At the DFT (PBEsol) level, w-AlN with 25% of the cation sites occupied by Mg and 25% by Zr (dopants filling adjacent c-planes in sequence) (Al24Mg12Zr12N48 supercell, cell shape and volume relaxed to zero stress) (remark: not checked against measurements) shows an a-axis lattice constant of 3.277 Å and a c-axis lattice constant of 5.247 Å. At the r2SCAN meta-GGA level, NiSi [Pmmn] (lattice parameters a < b < c) shows a cell parameter a of 2.952 Å, a b of 3.283 Å and a c lattice constant of 4.669 Å. When it is measured, a = 3.027 Å (powder XRD, on the paper's own axes). According to DFT (PBEsol), rutile-type TiO2 with 7 Ge substituted for Ti per 8 formula units (one quasi-random cell, stress-free, space group Immm, the ideal rutile cell's axes a ≤ b) (remark: not checked against measurements) has an a-axis lattice constant of 4.449 Å, a b of 4.449 Å, a c lattice parameter of 2.894 Å, a V_cell/Z of 28.65 Å³ and a largest deviation of α, β or γ from 90° of 0.2 deg. According to DFT (PBEsol), wurtzite Al0.75Sc0.25N with 8.33% Y on the cation sublattice ((0001) film, in-plane biaxial strain +1%, a single quasi-random Al32Sc12Y4N48 configuration) (remark: not checked against measurements) has an a-axis lattice constant of 3.323 Å and a c-axis lattice constant of 4.948 Å. At the r²SCAN+rVV10 level, zinc blende Al0.67Sc0.33N with Ga on 33.3% of the cation sites (stress-free, one quasi-random Sc16Al16Ga16N48 cell) shows an a-axis lattice constant of 4.572 Å. According to r2SCAN meta-GGA, skutterudite-type NiP3 has a cell parameter a of 7.797 Å. In the lab, NiP3 (Im-3) shows a = 7.816 Å (X-ray diffraction). At the RPBE level, B2 PdCu shows a cell parameter a of 3.046 Å. In experiments on it, a = 2.988 Å (CsCl type). According to DFT-LDA, Ruddlesden-Popper Sr2TiO4 with 1 Pb for Sr in 4 formula units (stress-free, space group Cm, the ideal Ruddlesden-Popper cell's axes a ≤ b) (remark: not checked against measurements) has an a-axis lattice constant of 3.837 Å, a b of 3.841 Å, a c lattice parameter of 12.423 Å, a V_cell/Z of 91.54 Å³, an average bond angle at the anions bridging octahedra of 178.0 deg and a largest deviation of α, β or γ from 90° of 0.4 deg. According to DFT-LDA, AlN, layered hexagonal, buckling suppressed by constraint, Sb dopant on 16.7% of cation sites (zero external stress, random alloy modelled by one Al40Sb8N48 SQS) (remark: not checked against measurements) has an a-axis lattice constant of 3.409 Å and a c-axis lattice constant of 4.229 Å. According to DFT (PBEsol), wurtzite GaN co-doped with Zn (16.7% of cation sites) and Zr (16.7% of cation sites) ((0001) film, in-plane biaxial strain 0%, a single quasi-random Ga32Zn8Zr8N48 configuration) (remark: not checked against measurements) has an a-axis lattice constant of 3.268 Å and a c-axis lattice constant of 5.217 Å. At the DFT (PBEsol) level, GaN in the NaCl (B1) structure containing 12.5% zinc and 12.5% zirconium on the metal sites (zero external stress, random alloy modelled by one Ga36Zn6Zr6N48 SQS) (remark: not checked against measurements) shows an a-axis lattice constant of 4.294 Å. At the r2SCAN meta-GGA level, layered hexagonal (held flat) ZnO with Mg on 50% of the cation sites (stress-free, one quasi-random Zn24Mg24O48 cell) (remark: not checked against measurements) shows an a-axis lattice constant of 3.460 Å and a c-axis lattice constant of 4.297 Å.